Calculations on TiTaMoCo (F-43m) with DFT-PBEsol yield a volume of 14.5 Å³/atom.
Calculations on GaSc3 (#139) with rMS-RPBEl yield a density of states within about 0.2 eV of the Fermi level of 0.861 states/eV per atom, a mean Fermi velocity of 1.933 10⁵ m/s and an energy relative to the P63/mmc structure of 41.85 meV/atom.
Calculations on PtCu3Ag3 (#63) (+0.5% (100) biaxial strain) with DFT-PBEsol yield a computed band gap of 0.00 eV.
With DFT-HSE06, we obtain for VFeO4 (#12) (remark: not the ground state) a computed band gap of 2.12 eV. In the lab, VFeO4 (P-1) shows an optical gap of 2.1 eV.
With PET-OMat-S (machine-learned potential), we obtain for TiCoP (F-43m) a volume of 13.5 Å³/atom.
With DFT-r2SCAN, we obtain for Al2ScLaO6 (#123) a volume of 10.1 Å³/atom.
Calculations on rutile SnO2 (P42/mnm) (+1.5% biaxial strain in the (100) plane) with r2SCAN+rVV10 yield a hole mass (harmonic mean over directions) of 1.483 m_e, an energy relative to the unstrained cell of 4.757 meV/atom and a mean in-plane stress, positive in tension of 4.219 GPa.
With DFT-PBEsol, we obtain for Cu3Ir4 (I4/mmm) a lowest optical phonon at the zone centre (negative if imaginary) of 54.37 cm⁻¹.
With SevenNet-l3i5 (machine-learned potential), we obtain for TaLiO3 (#127) a volume of 11.7 Å³/atom. In experiments on TaLiO3 (R3c), the volume is 10.57 Å³/atom (293 K, diffraction).
With DFT-r2SCAN, we obtain for Zn2CdSnO4 (Imm2) a hole mass (harmonic mean over directions) of 0.430 m_e.
Calculations on Zn2V2O7 (C2/c) with PBE+U yield a computed gap between filled and empty bands at the mesh's k-points, which can be wider than the band gap (0 if under 0.1 eV) of 2.56 eV.
With DFT-PBEsol, we obtain for Al2CoMn (#123) (lattice fixed to that of MnCoZn2) an orbital moment of the most magnetic element of 0.024 μB.
With DFT-PBEsol, we obtain for Ga2SSeTe (Cm) an elastic Debye temperature of 217.4 K and a hole mass (harmonic mean over directions) of 0.588 m_e.
With DFT-r2SCAN, we obtain for Pb6S2SeTe3 (#47) (+1.5% (001) biaxial strain) a volume of 32.1 Å³/atom.
With DFT-r2SCAN, we obtain for CdZnSe2 (P3m1) a density of 5.401 g/cm³, a mean distance to the nearest neighbour of 2.516 Å, a lattice constant a of 4.158 Å, a lattice constant c of 27.58 Å and a mean distance from the Se site to its 4 nearest neighbours of 2.562 Å.
Calculations on Au3AgPd4V4 (#5) (+1% (001) biaxial strain) with DFT-r2SCAN (remark: doubtful) yield a volume of 15.5 Å³/atom.
With DFT-PBEsol, we obtain for PtSrTeO6 (#149) a lowest optical phonon at the zone centre (negative if imaginary) of 124.9 cm⁻¹.
Calculations on CdNbI4 (#12) (strained +0.75% in shear between [001] and [010]) with r2SCAN+D3(BJ) yield a computed band gap of 0.00 eV.
With MACE-MPA-0 (machine-learned potential), we obtain for Sn2Ge2SSe3 (I4/mmm) (at 3 GPa) a volume of 23.4 Å³/atom.
With PET-OMAD-S (machine-learned potential), we obtain for orthorhombic BeSiN2 (#33) (under uniaxial strain of -1.6% in the [010] direction) a volume of 8.3 Å³/atom. In the lab, unstrained BeSiN2 (Pna21) shows a volume of 8.36 Å³/atom (diffraction).
Calculations on UNi5 (F-43m) (+1% biaxial strain in the (001) plane) with MACE-MPA-0 (machine-learned potential) yield a lowest optical phonon at the zone centre (negative if imaginary) of 58.87 cm⁻¹.
Calculations on K2Li2CuPdS4 (Cm) with DFT-HSE06 (remark: doubtful: it includes the strain energy of another functional's geometry) yield a formation energy of -0.91 eV/atom.
Calculations on Co4IrZr (#216) (under uniaxial strain of +1% in the [001] direction) with BLYP yield a net magnetic moment of 1.00 μB/atom.
With PET-OMat-S (machine-learned potential), we obtain for MnK3Cl5 (#140) a bulk modulus of 13 GPa.